Simulation summary

crystal & space group & case & measured & method & result \\
\hline
cubic Br6 Cs2 Ga1 In1 & Fm$\bar{3}$m & - & - & rev-vdW-DF2 & energy of formation -1.25 eV per atom \\
orthorhombic Cs1 Np1 O4 & Cmcm & nonmagnetic calculation & - & PBE & volume 20.5 Å³ per atom \\
tetragonal Al1 Hf1 Zr2 & P4/mmm & - & - & r2SCAN & net moment 0.00 μB per atom \\
cubic Cl6 Hf1 Tl2 & Fm$\bar{3}$m & - & - & HSEsol & net moment 0.00 μB per atom \\
monoclinic Be2 H7 La1 & P2$_{1}$/m & - & - & r2SCAN & density 3.14 g/cm³; energy above competing phases -12 meV/atom; cohesive energy 3.13 eV/atom \\
rhombohedral Br6 Co1 Th1 & R$\bar{3}$ & - & - & r2SCAN+U & net moment 0.00 μB per atom \\
monoclinic Be5 Ni3 Zr4 & Pm & nonmagnetic calculation & - & r2SCAN & energy of formation -0.32 eV per atom \\
matlockite PbClF & - & - & volume = 20.32 Å³/atom (diffraction) & r2SCAN & volume 20.4 Å³ per atom \\
orthorhombic Cs1 I4 Na1 Sr1 & Imma & - & - & r2SCAN & net moment 0.00 μB per atom \\
monoclinic F1 Fr1 I1 & P2$_{1}$/c & - & - & r2SCAN+rVV10 & net moment 0.00 μB per atom \\
tetragonal As2 K3 Sb4 Zn6 & I4/mmm & - & - & r2SCAN+rVV10 & net moment 0.00 μB per atom \\
monoclinic Cl2 Cu1 K1 & C2/m & - & - & r2SCAN+rVV10 & static permittivity 4.6 \\